orthorhombic Sc$_2$YGaN$_4$ (Pmmm) was studied in PET-OMat-S (machine-learned potential), where its E$_f$ equals -1.37 eV per atom.
Within PBEsol, tetragonal Fe$_5$Co$_2$Pt$_2$Pd (P4/mmm) is found to have an E$_f$ of -0.08 eV per atom.
B2 CoFe (Pm$\bar{3}$m) was studied in PBE, where its average volume per atom equals 11.6 Å³/atom. In experiments on it, the volume is 11.66 Å³/atom (diffraction).
orthorhombic GaAl$_2$AsSb$_2$ (Imm2) was studied in PET-OMat-S (machine-learned potential), where its lowest ω$_{opt}$(Γ) (< 0 if imaginary) equals 64.32 cm^-1.
c-silicon was studied in PBE, where its calculated direct band gap equals 2.549 eV. In experiments on Si (Fd-3m), the smallest direct gap is 3.4 eV (298 K, at Γ).
Within PET-OMat-S (machine-learned potential), trigonal Cu$_2$SSe (P3m1) (-1.5% biaxial strain parallel to (0001)) is found to have an average volume per atom of 18.2 Å³/atom.
WNbMo2 (C2/m) was studied in PBEsol, where its W-site bond length averaged over the 8 nearest neighbours equals 2.743 Å.
Within PBEsol, a nanosheet of GeSe (germanium selenide) (biaxially strained in plane by -1.5%) is found to have a total energy per atom referenced to zero strain of 4.757 meV per atom and a mean in-plane stress (σ$_{xx}$ + σ$_{yy}$)/2 (negative in compression) of -1.200 N/m.
tetragonal Ba$_3$Mo$_2$O$_7$ (I4/mmm) (-1% biaxial strain parallel to (110)) was studied in PBEsol, where its DOS within ~0.4 eV of E$_F$ equals 0.361 states/eV per atom, its total energy per atom referenced to zero strain equals 2.533 meV per atom and its avg. in-plane stress (+ = tension) equals -2.744 GPa.
Within PET-OMat-S (machine-learned potential), tetragonal CaHfAg$_2$Sn$_4$ (P4/mmm) (-1% uniaxial deformation along [110]) is found to have an average volume per atom of 23.1 Å³/atom.
Within PBEsol, a sheet of P (+1.6% uniaxial strain along a shortest lattice vector) is found to have a total energy per atom referenced to zero strain of 2.298 meV per atom and a 2D uniaxial stress σ (positive in tension) of 1.235 N/m.
monoclinic SiO$_2$ (silica) (C2/c) (under uniaxial strain of +3% in the [001] direction, other dimensions fixed) was studied in non-SCC DFTB (tight binding), where its total energy per atom referenced to zero strain equals 2.495 meV per atom and its uniaxial stress σ (positive in tension) equals 2.020 GPa.